Simulation summary

Within PET-OMAD-S (machine-learned potential), a neutral rhodium monovacancy (V$_{\mathrm{Rh}}$) (site 4 of 4) in Rh$_7$In$_3$ (P-1) (30-atom supercell, In-rich conditions) is found to have a defect formation energy of 1.0 eV. Within evGW@r2SCAN, ruthenium replacing gallium (Ru$_{\mathrm{Ga}}$) in tetragonal AgGaS$_2$ (1 out of 10) (remark: doubtful) is found to have a calculated max. energy gap near E$_F$ of 0.704 eV and a calculated E$_{LUMO}$ − E$_{HOMO}$ of 0.704 eV. Measurements on undoped AgGaS2 (I-42d) find a band gap of 2.67 eV (powder, UV-visible diffuse reflectance). Within PET-MAD-S 1.6 (machine-learned potential), the (001) facet of AuAl (P4/nmm) (15.8 Å thick layer) is found to have a surface formation energy of 0.7 J/m^2. The (10-10) facet of Ba$_2$Au$_6$ZnGa (R-3m) (7.9 Å thick layer) was studied in r2SCAN, where its surface formation energy equals 0.7 J/m^2. a (111)-oriented ThCs₂I₆ surface (Fm3̄m) (20.6 Å film) was studied in HSE03, where its calculated energy band gap equals 3.9 eV. LiZnCl$_3$ (Cmc2$_1$) was studied in HSE03, where its calculated energy band gap equals 5.6 eV. Gold replacing iridium (Au$_{\mathrm{Ir}}$) in YTiNbIr$_2$ (I-4m2) (1 out of 10) was studied in BEEF-vdW (remark: doubtful: it includes the strain energy of another functional's geometry), where its energy of substitution equals 1.5 eV. Within PBEsol, magnesium replacing platinum (Mg$_{\mathrm{Pt}}$) in Cu3Au-type PtNi$_3$ (1 out of 8) is found to have an energy of substitution of 0.0 eV. A neutral tin interstitial (Sn$_{\mathrm{i}}$) in Cs$_2$SnHgBr$_6$ (Fm-3m) (40-atom simulation cell, with respect to the elemental phases) was studied in r2SCAN+D3(BJ) (remark: doubtful), where its defect formation energy equals 1.7 eV. Within r2SCAN, CaHg$_2$ (P6/mmm) is found to have an average DOS within approximately ±0.4 eV of the Fermi level of 0.433 states/eV per atom. Within HSE06, the (110) surface of TaPd2Cu (P4/mmm) (4.0 Å film) (remark: doubtful: it includes the strain energy of another functional's geometry) is found to have a surface formation energy of 1.9 J/m^2. The (10-10) facet of LaNi$_2$In (P6$_3$/mmc) (11.5 Å thick layer) was studied in HSE06, where its calculated energy band gap equals 0.0 eV. The (110) surface of HfPd2Au (P4/mmm) (7.3 Å film) was studied in HSE06, where its average DOS within approximately ±0.2 eV of the Fermi level equals 0.370 states/eV per atom. Within BEEF-vdW, Zn substituting for Ni in Zr3Ni (Cmcm) (1 in 6) (remark: doubtful: it includes the strain energy of another functional's geometry) is found to have an energy of substitution of 0.9 eV. The (100) facet of ZrPd$_2$Cu (I4/mmm) (5.9 Å thick layer) was studied in r2SCAN+rVV10, where its average DOS within approximately ±0.2 eV of the Fermi level equals 1.054 states/eV per atom. Within SOGGA, the (110) facet of PtCu$_2$Al (F-43m) (6.3 Å thick layer) (remark: doubtful) is found to have an average DOS within approximately ±0.2 eV of the Fermi level of 0.442 states/eV per atom. The (001) facet of ZnInGa (C2/m) (11.9 Å thick layer) was studied in rev-vdW-DF2 (remark: doubtful: it includes the strain energy of another functional's geometry), where its surface formation energy equals 0.8 J/m^2. Lead replacing arsenic (Pb$_{\mathrm{As}}$) (4-fold site) in Ca$_2$TiRh$_4$As$_3$ (P-4m2) (1 out of 9) was studied in r2SCAN, where its energy of substitution equals 1.8 eV. Within HISS+SOC, zinc-blende BePo (F-43m) is found to have a calculated energy band gap of 1.5 eV. The (100) facet of IrPt$_4$Pd$_3$ (I4/mmm) (3.9 Å thick layer) was studied in PET-OMat-S (machine-learned potential) (remark: doubtful: the cells may differ in a second way, such as a distortion that only some of them made, so their differences needn't come from the stated change), where its surface formation energy equals 1.8 J/m^2. Within r2SCAN, a neutral P vacancy (site 4 of 7) in Al₅GaInP₇ (R3m) (42-atom cell) (remark: doubtful) is found to have a net μ$_{spin}$ per cell of 1 μB. The (001) surface of Y2SnTe4 (C2/m) (20.3 Å film) was studied in GAM (remark: doubtful: it includes the strain energy of another functional's geometry), where its surface formation energy equals 0.7 J/m^2. Within PBEsol, tellurium replacing phosphorus (Te$_{\mathrm{P}}$) in Ta$_4$CoP (P4/mcc) (1 out of 4) is found to have an average DOS within approximately ±0.4 eV of the Fermi level of 0.699 states/eV per atom. Within LDA, the (110) surface of Au8Ge (I4/mmm) (6.2 Å film) is found to have a calculated energy band gap of 0.0 eV.